Calculated properties

crystal, symmetry, case, method, remark, highest phonon wavenumber at q = 0 (without LO–TO splitting) [1/cm], experimental value
Hf2PtNiGe2, P-4m2, -, PBEsol, without LO-TO splitting, 242, -
Ag2Cu2Sn, I4mm, -, PBEsol, doubtful: it relaxed to a cell whose proportions differ from the given one's by over 8%; without LO-TO splitting, 178, -
ordered InGa0.5Al0.5O3, P-6m2, +1.6% (0001) biaxial strain, PBEsol, without LO-TO splitting, 728, -
Ag2Zn3, P-3m1, -, HSE06, without LO-TO splitting, 190, -
Cs2LiAlCl6, Fm-3m, +2.25% (111) biaxial strain, vdW-DF-cx, without LO-TO splitting, 343, -
Ti4RuPd, P4/mmm, "(001) in-plane biaxial strain of -3%, no out-of-plane cell relaxation", HSE06, without LO-TO splitting, 370, -
Mn2B, I4/mcm, pressure: 8 GPa, r2SCAN, without LO-TO splitting, 662, -
NaCd2AlSe3S, Cm, -, MACE-MPA-0+D3(BJ) (machine-learned potential), without LO-TO splitting, 418, -
BaW2S6, C2/m, -, HSE06, without LO-TO splitting, 436, -
Nb3VCN2, Immm, -, PBEsol, without LO-TO splitting, 760, -
B8 BaO, -, uniaxial strain ε = -2.4% along [1-100], rigid-ion Morse (force field), without LO-TO splitting, 466, unstrained BaO (Fm-3m): highest zone-centre phonon = 146 cm⁻¹ (infrared TO mode)
CsZn4BiAs2, P4/mmm, at 1.5 GPa, PBEsol, without LO-TO splitting, 215, -